Calculated properties

Task: estimate the r2SCAN+U+rVV10 and HSE06 result for CrF5 in #57.
Answer: electronic dielectric constant 2.53, ε_ion 2.61, optical refractive index 1.59, birefringence magnitude 0.040, reflectance in the transparent region below the gap 0.052 and electronic polarizability volume 6.21 Å³ per formula unit

Task: estimate the DFT (r2SCAN) result for CuAgS in #62.
Answer: electronic dielectric constant 10.5, ε_ion 5.44, optical refractive index 3.25, birefringence magnitude 0.501, reflectance in the transparent region below the gap 0.280 and electronic polarizability volume 9.70 Å³ per formula unit

Task: estimate the DFT (r2SCAN) result for Nb2ZnSr3O9 in #164 (remark: has imaginary modes).
Answer: electronic dielectric constant 4.47, optical refractive index 2.12, birefringence magnitude 0.026, reflectance in the transparent region below the gap 0.128, electronic polarizability volume 24.9 Å³ per formula unit and highest polar longitudinal optical phonon frequency 849 cm^-1

Q: What does hybrid DFT (HSE06) give for Se2F in #1?
A: The electronic dielectric constant is 6.30, the optical refractive index is 2.51, the birefringence magnitude is 1.180, the reflectance in the transparent region below the gap is 0.185 and the electronic polarizability volume is 10.1 Å³ per formula unit.

Q: What does hybrid DFT (HSE06) give for GaLa5Te8 in #82?
A: The electronic dielectric constant is 10.9, the optical refractive index is 3.30, the birefringence magnitude is 0.062, the reflectance in the transparent region below the gap is 0.286 and the electronic polarizability volume is 82.6 Å³ per formula unit.

Q: What does hybrid DFT (HSE06) give for ScCuAs2O7 in #5?
A: The electronic dielectric constant is 3.50, the optical refractive index is 1.87, the birefringence magnitude is 0.101, the reflectance in the transparent region below the gap is 0.092 and the electronic polarizability volume is 15.1 Å³ per formula unit.

Task: estimate the DFT (r2SCAN) result for MgAg2F4 in #65.
Answer: electronic dielectric constant 2.55, ε_ion 3.81, optical refractive index 1.60, birefringence magnitude 0.090, reflectance in the transparent region below the gap 0.053 and electronic polarizability volume 9.01 Å³ per formula unit

Q: What does hybrid DFT (HSE06) give for Ca2Sr2As2O in #139?
A: The electronic dielectric constant is 6.58, the optical refractive index is 2.57, the birefringence magnitude is 0.082, the reflectance in the transparent region below the gap is 0.193 and the electronic polarizability volume is 26.4 Å³ per formula unit.

Q: What does hybrid DFT (HSE06) give for Zr6Li6HCl18 in #1?
A: The electronic dielectric constant is 3.84, the optical refractive index is 1.96, the birefringence magnitude is 0.051, the reflectance in the transparent region below the gap is 0.105 and the electronic polarizability volume is 76.5 Å³ per formula unit.

Task: estimate the hybrid DFT (HSE06) result for rhombohedral ZnIn2S4 in R3m.
Answer: electronic dielectric constant 6.20, optical refractive index 2.49, birefringence magnitude 0.056, reflectance in the transparent region below the gap 0.182 and electronic polarizability volume 24.1 Å³ per formula unit
When ZnIn2S4 (R3m) is measured, the refractive index is 2.5 (single crystal, at 480 nm, interference fringes at 10 micrometre wavelength). When ZnIn2S4 (phase not stated) is measured, the electronic permittivity is 6 (in the basal plane, 300 K, uniaxial (non-spinel) modification, infrared).

Q: What does hybrid DFT (HSE06) give for Al2CaO4 in #4?
A: The electronic dielectric constant is 2.69, the optical refractive index is 1.64, the birefringence magnitude is 0.014, the reflectance in the transparent region below the gap is 0.059 and the electronic polarizability volume is 7.67 Å³ per formula unit.
In experiments on Al2CaO4 (P21/c), the refractive index is 1.643 (at 589 nm) and the size of the birefringence is 0.02 (single crystal, at 589 nm).

Task: estimate the hybrid DFT (HSE06) result for beta-Hg3K2Ge2S8.
Answer: electronic dielectric constant 4.86, optical refractive index 2.20, birefringence magnitude 0.262, reflectance in the transparent region below the gap 0.141 and electronic polarizability volume 51.5 Å³ per formula unit

Q: What does hybrid DFT (HSE06) give for alphaII-VO5P?
A: The electronic dielectric constant is 3.99, the optical refractive index is 2.00, the birefringence magnitude is 0.183, the reflectance in the transparent region below the gap is 0.111 and the electronic polarizability volume is 9.11 Å³ per formula unit.

Task: estimate the DFT (r2SCAN) result for BaGeO3 in #19.
Answer: electronic dielectric constant 3.07, ε_ion 8.01, optical refractive index 1.75, birefringence magnitude 0.009, reflectance in the transparent region below the gap 0.075 and electronic polarizability volume 8.33 Å³ per formula unit
Experiment gives BaGeO3 (hexagonal) a refractive index of 1.678 (at 589 nm, least principal value).

Q: What does DFT (r2SCAN) give for V2ZrBaO8 in #164?
A: The electronic dielectric constant is 3.69, the optical refractive index is 1.92, the birefringence magnitude is 0.076, the reflectance in the transparent region below the gap is 0.099, the electronic polarizability volume is 22.6 Å³ per formula unit and the highest polar longitudinal optical phonon frequency is 988 cm^-1.

Q: What does r2SCAN and r2SCAN+rVV10 give for MgCa4Te5 in #166?
A: The electronic dielectric constant is 6.22, the ε_ion is 6.70, the optical refractive index is 2.49, the birefringence magnitude is 0.002, the reflectance in the transparent region below the gap is 0.183 and the electronic polarizability volume is 46.6 Å³ per formula unit.

Q: What does r2SCAN+U+rVV10 and HSE06 give for Mn3Sb2O4I4 in Cmce?
A: The electronic dielectric constant is 4.45, the ε_ion is 7.42, the optical refractive index is 2.11, the birefringence magnitude is 0.161, the reflectance in the transparent region below the gap is 0.127 and the electronic polarizability volume is 42.3 Å³ per formula unit.

Task: estimate the hybrid DFT (HSE06) result for Al4CdO7 in #15.
Answer: electronic dielectric constant 2.78, optical refractive index 1.67, birefringence magnitude 0.039, reflectance in the transparent region below the gap 0.063 and electronic polarizability volume 13.0 Å³ per formula unit

Task: estimate the DFT (r2SCAN) result for Cd2P2O7 in #2.
Answer: electronic dielectric constant 3.07, ε_ion 5.83, optical refractive index 1.75, birefringence magnitude 0.027, reflectance in the transparent region below the gap 0.075 and electronic polarizability volume 13.1 Å³ per formula unit

Q: What does hybrid DFT (HSE06) give for BaF4 in P21/m?
A: The electronic dielectric constant is 3.66, the optical refractive index is 1.91, the birefringence magnitude is 1.083, the reflectance in the transparent region below the gap is 0.098 and the electronic polarizability volume is 7.88 Å³ per formula unit.

Task: estimate the hybrid DFT (HSE06) result for Ga2Na2GeS6 in #43.
Answer: electronic dielectric constant 4.14, optical refractive index 2.04, birefringence magnitude 0.116, reflectance in the transparent region below the gap 0.116 and electronic polarizability volume 31.9 Å³ per formula unit

Task: estimate the r2SCAN and r2SCAN+rVV10 result for AlAuTe2 in #72.
Answer: electronic dielectric constant 8.34, ε_ion 1.31, optical refractive index 2.89, birefringence magnitude 0.389, reflectance in the transparent region below the gap 0.236 and electronic polarizability volume 19.8 Å³ per formula unit

Task: estimate the hybrid DFT (HSE06) result for MnCaF5 in #15.
Answer: electronic dielectric constant 2.16, optical refractive index 1.47, birefringence magnitude 0.058, reflectance in the transparent region below the gap 0.036 and electronic polarizability volume 6.76 Å³ per formula unit

Q: What does r2SCAN and HSE06 give for CuNd2O4 in #64?
A: The electronic dielectric constant is 4.70, the optical refractive index is 2.17, the birefringence magnitude is 0.055, the reflectance in the transparent region below the gap is 0.136, the electronic polarizability volume is 12.1 Å³ per formula unit and the highest polar longitudinal optical phonon frequency is 736 cm^-1.